{"compound": "SiC", "space_group": "R3m", "system": "sheet, 2 layers", "method": "TASK", "electron band mass [m_e]": 0.44}
{"compound": "CdZn2HgSe3Te", "space_group": "Cm", "method": "HSE06 hybrid DFT", "electron band mass [m_e]": 0.09}
{"compound": "Zr3Ni4As2Sb2", "space_group": "I-42m", "method": "GAM", "electron band mass [m_e]": 0.40}
{"compound": "PbAl2TiO6", "space_group": "C2/c", "method": "r2SCAN meta-GGA", "electron band mass [m_e]": 1.96}
{"compound": "Ga6Te3SeS2", "space_group": "Cm", "method": "r2SCAN+rVV10+SOC", "electron band mass [m_e]": 0.37}
{"compound": "LiNaRbAsCl6", "space_group": "R3", "method": "MS-B86bl", "remark": "doubtful", "electron band mass [m_e]": 1.68}
{"compound": "RuSbP", "space_group": "Pmn21", "method": "MGGAC", "electron band mass [m_e]": 0.69}
{"compound": "In2TeSe", "space_group": "Cm", "method": "DFT-LDA", "electron band mass [m_e]": 0.18}
{"compound": "Li2HOCl", "space_group": "P4mm", "method": "r2SCAN+rVV10", "electron band mass [m_e]": 0.51}
{"compound": "Na2Li2ZrO4", "space_group": "C2/m", "method": "r2SCAN meta-GGA", "electron band mass [m_e]": 0.66}
{"compound": "Li2SiSe3", "space_group": "Cmc21", "method": "DFT-LDA", "electron band mass [m_e]": 0.49}
{"compound": "MnK2I5", "space_group": "I4mm", "method": "vdW-DF", "remark": "doubtful", "electron band mass [m_e]": 1.28}
{"compound": "BiMgS2Br", "space_group": "C2/m", "method": "GLLB-SC", "electron band mass [m_e]": 0.48}
{"compound": "Hg2NaRbBr6", "space_group": "R-3", "method": "GGA-PBEsol", "electron band mass [m_e]": 0.49}
{"compound": "Se2PtS6", "space_group": "C2/m", "method": "rev-vdW-DF2", "remark": "doubtful", "electron band mass [m_e]": 0.45}
{"compound": "Cd2Mg2SeTe3", "space_group": "Pm", "method": "LAK", "electron band mass [m_e]": 0.17}
{"compound": "MgCaP2Se6", "space_group": "R3", "system": "two-dimensional (2D) nanosheet, 4 ML", "method": "rVV10", "electron band mass [m_e]": 0.49}
{"compound": "NaO", "space_group": "P63/mmc", "method": "GGA-PBEsol", "electron band mass [m_e]": 0.72}
{"compound": "CuYBaSe3", "space_group": "P21/m", "method": "r2SCAN meta-GGA", "electron band mass [m_e]": 0.53}
{"compound": "Sr3SeS2", "space_group": "P-3m1", "method": "r2SCAN meta-GGA", "remark": "doubtful", "electron band mass [m_e]": 0.41}
{"compound": "HgBeS2", "space_group": "R3m", "method": "r2SCAN+D4", "electron band mass [m_e]": 0.17}
{"compound": "zinc-blende CdSe", "space_group": "F-43m", "method": "GGA-PBEsol", "electron band mass [m_e]": 0.05, "observed": "CdSe (F-43m): electron mass 0.119 m_e (film, doped, 10.5 nm, 4.2 K, cyclotron resonance)"}
{"compound": "BiSb5Se9", "space_group": "P31m", "method": "BLYP+D3", "electron band mass [m_e]": 0.16}
{"compound": "BeGeSb2", "space_group": "I-42d", "method": "r2SCAN meta-GGA", "remark": "doubtful: the gap is so narrow that the bands may be inverted", "electron band mass [m_e]": 0.27}
{"compound": "ScK3H4F2", "space_group": "P-1", "method": "r2SCAN+rVV10", "electron band mass [m_e]": 1.23}
{"compound": "Ga3In2P2Sb3", "space_group": "Cm", "method": "r2SCAN meta-GGA", "remark": "doubtful: the gap is so narrow that the bands may be inverted", "electron band mass [m_e]": 0.04}
{"compound": "Bi2Te3", "space_group": "R3m", "system": "two-dimensional (2D) nanosheet, 3 ML", "method": "r2SCAN+D3(BJ)", "electron band mass [m_e]": 0.10}
{"compound": "SrSiO3", "space_group": "Pna21", "method": "HLE17", "electron band mass [m_e]": 0.55}
{"compound": "AuBa2P", "space_group": "Fm-3m", "method": "optB86b-vdW", "electron band mass [m_e]": 0.15}
{"compound": "SrPb3Cu2O6", "space_group": "C2", "method": "r2SCAN meta-GGA", "remark": "doubtful", "electron band mass [m_e]": 0.95}
{"compound": "Zn4Hg2Cd2SeS7", "space_group": "Pm", "method": "GGA-PBEsol", "electron band mass [m_e]": 0.09}
{"compound": "ZnMg3Se4", "space_group": "I-42m", "method": "GGA-PBEsol", "electron band mass [m_e]": 0.16}